First-principles data

formula & symmetry & system & functional & remark & result & experiment \\
\hline
Cd4Se2STe & I-42m & - & PBEsol & - & ΔHf -0.5 eV atom⁻¹ & - \\
Mg1 Nb2 O6 & P-31m & keeping the MgV2O6 lattice & evGW0@PBEsol & - & calculated energy gap 5.0 eV & unstrained Mg1 Nb2 O6 (Pbcn): optical gap = 4.2 eV (single crystal, 15 K, optical absorption edge) \\
beta-AgGaO2 & - & -0.5% (100) biaxial strain & r2SCAN & - & cell volume per atom 14 Å³ per atom & unstrained AgGaO2 (Pna21): volume = 13.59 Å³/atom (293 K, diffraction) \\
Nb5 Si3 & I4/mcm & uniaxial strain ∥ [100]: +3% & BEEF-vdW & - & density of states within about 0.4 eV of the Fermi energy 0.452 states/eV per atom & - \\
Cd1 Ce1 Zn1 & P63/mmc & - & SevenNet-l3i5 (machine-learned potential) & - & VRH shear modulus G 29.21 GPa; polycrystalline Young's modulus (Hill) 74.73 GPa; elastic tensor component C11 120.0 GPa; elastic tensor component C12 55.46 GPa; elastic tensor component C13 33.15 GPa; elastic tensor component C33 62.13 GPa & - \\
S2 Ta1 Te2 W1 & P3m1 & - & r2SCAN+D3(BJ) & - & cell volume per atom 22 Å³ per atom & - \\
As3 Ga4 In3 N4 & R3m & - & SevenNet-l3i5 (machine-learned potential) & - & lowest optical phonon frequency at Γ (imaginary shown as negative) 28.27 1/cm & - \\
ordered SnSe0.75Te0.25 & - & 2D form & PBEsol & - & conduction band minimum below the vacuum level 3.5 eV & - \\
K1 O6 Pb1 Zr2 & C2/c & - & MACE-MPA-0 (machine-learned potential) & - & VRH shear modulus G 20.70 GPa; polycrystalline Young's modulus (Hill) 52.10 GPa; Voigt-Reuss-Hill Poisson ratio ν_VRH 0.258; vL (polycrystal) 3.725 km/s; transverse sound velocity vt of the polycrystalline aggregate 2.127 km/s; θD from the mean sound velocity 263.5 K & - \\
Cr1 Si1 & P213 & uniaxial strain ∥ [110]: -4.5% & HSE06 & - & density of states within about 0.2 eV of the Fermi energy 0.414 states/eV per atom & - \\
Rb2NaTa3S9 & P-3m1 & - & SevenNet-0 (machine-learned potential) & - & incompressibility 71 GPa & - \\
Al6Se5S & P3m1 & - & TASK & doubtful & electron effective mass 0.59 m_0 & - \\
Ag1 Ca1 Mg1 Sr1 & Cm & - & r2SCAN & - & density of states within about 0.4 eV of the Fermi energy 0.717 states/eV per atom; VRH shear modulus G 8.12 GPa; polycrystalline Young's modulus (Hill) 21.98 GPa; maximum zone-centre phonon frequency ω_max of the modelled cell 211.0 1/cm; configurational energy (Pm ordering taken as zero) -0.320 meV/atom; Voigt-Reuss-Hill Poisson ratio ν_VRH 0.354 & - \\
Ga1 Gd1 O3 & Pm-3m & - & r2SCAN & - & ΔHf -2.8 eV atom⁻¹ & - \\
Ca1 Ge4 La1 Mn4 & P4/mmm & - & PBEsol & - & incompressibility 101 GPa & - \\
CsRbLa2O4 & P-6m2 & - & LDA & - & cell volume per atom 19 Å³ per atom & - \\
Ag1 Cl3 K1 & C2/c & - & PBEsol & - & VRH shear modulus G 5.83 GPa; polycrystalline Young's modulus (Hill) 15.40 GPa; energy per atom referenced to the R-3c structure 38.30 meV/atom; Voigt-Reuss-Hill Poisson ratio ν_VRH 0.321; vL (polycrystal) 2.698 km/s; transverse sound velocity vt of the polycrystalline aggregate 1.386 km/s & - \\
Pd1 Si1 Ti1 & Pnma & - & HSE06 & - & calculated energy gap 0.0 eV & - \\
CSe2 & Pa-3 & - & HISS & - & calculated energy gap 3.4 eV & - \\
Cu1 Se2 Y1 & C2/m & - & r2SCAN & - & hole effective mass (harmonic mean over directions) 0.479 m_0; VRH shear modulus G 28.56 GPa; polycrystalline Young's modulus (Hill) 73.25 GPa; Voigt-Reuss-Hill Poisson ratio ν_VRH 0.283; vL (polycrystal) 4.117 km/s & - \\
Al1 Ba3 O6 Sc1 & Cmmm & - & SevenNet-l3i5 (machine-learned potential) & - & ΔHf -2.9 eV atom⁻¹ & - \\
PbBeZnSe3 & P3m1 & - & HSE06 & - & calculated energy gap 0.9 eV & - \\
C9H8INO2S & P-1 & pressure: 3 GPa & HSE06+D3(BJ) & without LO-TO splitting & highest Γ-point phonon frequency 3200 1/cm & - \\
Se2 Sn1 Sr1 & Cm & - & HSE06 & - & calculated Eg (direct) 0.823 eV & - \\